Simulation summary

formula  symmetry  case  method  remark  result  expt.
GaAlCu2Te4  Pc  superlattice with 2/2 periodicity  LDA  -  calculated bandgap 0.51 eV  GaAlCu2Te4 (alloy, I-42d): band gap = 1.65 eV (film, optical absorption)
SrRhNiBiSb  Pma2  2 + 2 superlattice  GGA-PBEsol  -  density of states within about 0.4 eV of the Fermi energy 0.610 states/eV per atom  -
ZrSnS2Te2  Cc  -  rVV10  doubtful: it includes the strain energy of another functional's geometry  formation energy -0.71 eV atom⁻¹  -
RhMnAu2S4  P2/c  superlattice with 2/2 periodicity  MACE-MPA-0 (machine-learned potential)  -  compression modulus 62 GPa  -